Computed values

rhombohedral perovskite lanthanum aluminate by vdW-DF3-opt2 => energy of formation -3.57 eV/atom; vs lab value: formation enthalpy -3588 kJ/mol for La2Al2O6 (298 K)
Ba3Dy2P4S16 (Pbcn, orthorhombic) by DFT-LDA => energy of formation -1.25 eV/atom
CdCl2-type nickel iodide by r2SCAN+D3 => energy of formation -0.33 eV/atom; vs lab value: formation enthalpy -22.4 kcal/mol, or -0.324 eV/atom (298 K)
KSb5S8 (Pc, monoclinic) by r2SCAN+rVV10, corrected for spin-orbit coupling => energy of formation -0.48 eV/atom
intermetallic Sc2Al (P6_3/mmc, hexagonal) by vdW-DF2 => energy of formation -0.36 eV/atom
intermetallic Ni2MnGa (Fm-3m, cubic) by rev-vdW-DF2 => energy of formation -0.27 eV/atom; vs lab value: formation enthalpy -119 kJ/mol, or -0.309 eV per atom (give or take 0.04, by high-temperature direct reaction calorimetry)
bytízite (Cu3SbSe3) by r2SCAN-L => energy of formation -0.16 eV/atom; vs lab value: formation enthalpy -0.2428 eV/atom (powder, 298 K, EMF)
rock-salt vanadium nitride by optB88-vdW => energy of formation -1.18 eV/atom; vs lab value: formation enthalpy -217.3 kJ/mol (B1)
cubic scandium nitride by rVV10 => energy of formation -2.03 eV/atom; vs lab value: formation enthalpy -75 kcal/mol (298 K)
α-SrSiO3 (C2/c) by SCAN => energy of formation -3.28 eV/atom; vs lab value: formation enthalpy -1633.9 kJ/mol (298 K)
zinc-blende aluminum arsenide by optB86b-vdW => energy of formation -0.52 eV/atom; vs lab value: formation enthalpy -120 kJ/mol, or -0.61 eV/atom (298 K, thermochemical tables)
AgPd(IO3)3 (P-1, triclinic) by r2SCAN, corrected for spin-orbit coupling => energy of formation -0.29 eV/atom
intermetallic LaV2Al20 (Fd-3m, cubic) by revPBE+D3 => energy of formation -0.20 eV/atom
yttrium tetraboride (P4/mbm, tetragonal) by SCAN => energy of formation -0.64 eV/atom; vs lab value: formation enthalpy -261.7 kJ/mol (UB4 type, 298 K, reaction calorimetry with Pt)
Hg7InS6Cl5 (P-1, triclinic) by r2SCAN+rVV10, corrected for spin-orbit coupling => energy of formation -0.62 eV/atom
chalcopyrite silver aluminum telluride by r2SCANh => energy of formation -0.49 eV/atom
neodymium gallate (Pnma, orthorhombic) by MS2 => energy of formation -2.73 eV/atom
AlB2-type zirconium diboride by HSE => energy of formation -1.11 eV/atom; vs lab value: formation enthalpy -323 kJ/mol (298 K)
intermetallic PrNi (Cmcm, orthorhombic) by vdW-DF3-opt2 => energy of formation -0.33 eV/atom; vs lab value: formation enthalpy -56.19 kJ/mol (powder, high-temperature direct synthesis calorimetry)
PbVO3Cl (Pnma, orthorhombic) by r2SCAN+D4 => energy of formation -2.13 eV/atom
DyVO4 (I41/amd) by r2SCAN0 => energy of formation -3.35 eV/atom
Ti2GeC MAX phase (P6_3/mmc, hexagonal) by revPBE+D3 => energy of formation -0.91 eV/atom
FeB-type MnB (Pnma) by r2SCAN+D3 => energy of formation -0.51 eV/atom; vs lab value: formation enthalpy -75.31 kJ/mol (298 K)
NaGe3P3 (Pmc2_1, orthorhombic) by GGA-PBEsol => energy of formation -0.17 eV/atom